Simulation summary

V<sub>12</sub>Ge<sub>3</sub>Sb [Pmmm] / r²SCAN (remark: the magnetic order is undecided) / largest atomic moment: 0.17 μB / magnetisation: 0.05 T / size of the spin polarisation at Fermi level: 13 % / lead of parallel spins over the best other order: 1 meV per magnetic atom
CoAgCa<sub>2</sub>N<sub>2</sub> [Pmmm] / r²SCAN / largest atomic moment: 1.37 μB / magnetisation: 0.00 T / lead of parallel spins over the best other order: -354 meV per magnetic atom
Be<sub>2</sub>RhMn [Fm-3m] / r²SCAN / largest atomic moment: 3.31 μB / magnetisation: 0.92 T / size of the spin polarisation at Fermi level: 48 % / lead of parallel spins over the best other order: 49 meV per magnetic atom
GaNiTi [P-62m] / r²SCAN (remark: the magnetic order is undecided) / largest atomic moment: 0.09 μB / magnetisation: 0.04 T / size of the spin polarisation at Fermi level: 32 % / lead of parallel spins over the best other order: 1 meV per magnetic atom
In<sub>2</sub>Ag<sub>5</sub>Cl<sub>12</sub> [P-1] / r²SCAN (remark: the magnetic order is undecided) / largest atomic moment: 0.20 μB / magnetisation: 0.00 T / lead of parallel spins over the best other order: -1 meV per magnetic atom
AlCrW2O8 [Cm] / r2SCAN+U / largest atomic moment: 2.42 μB / magnetisation: 0.00 T / lead of parallel spins over the best other order: -20 meV per magnetic atom
CrLi<sub>2</sub>F<sub>6</sub> [P4<sub>2</sub>/mnm] / r2SCAN+U (remark: the magnetic order is undecided) / largest atomic moment: 1.64 μB / magnetisation: 0.25 T / lead of parallel spins over the best other order: 1 meV per magnetic atom
Fe<sub>10</sub>OF<sub>19</sub> [Amm2] / r2SCAN+U / largest atomic moment: 3.95 μB / magnetisation: 0.03 T / lead of parallel spins over the best other order: -37 meV per magnetic atom
delafossite FeCuO<sub>2</sub> / HSE / largest atomic moment: 4.06 μB / magnetisation: 1.27 T [lab value: ordered moment 4.4 μB (delafosite, for Fe), saturation moment per atom 1.25 μB (delafossite, rhombohedral, powder, in a saturating field, 8 K, pulsed-field magnetization)]
Gd4Ga2O9 [P21/c] / HSE (remark: the magnetic order is undecided) / largest atomic moment: 6.87 μB / magnetisation: 0.00 T / lead of parallel spins over the best other order: -2 meV per magnetic atom
GdI<sub>2</sub>Br [C2/m] / r²SCAN / largest atomic moment: 6.98 μB / magnetisation: 0.00 T / lead of parallel spins over the best other order: -1 meV per magnetic atom
CePdGa6 [P4/mmm] / r²SCAN (remark: the magnetic order is undecided) / largest atomic moment: 1.01 μB / magnetisation: 0.08 T / size of the spin polarisation at Fermi level: 9 % / lead of parallel spins over the best other order: 2 meV per magnetic atom [lab value: saturation moment per atom 0.1375 μB (layered tetragonal, single crystal, in a saturating field, 2 K, SQUID magnetization)]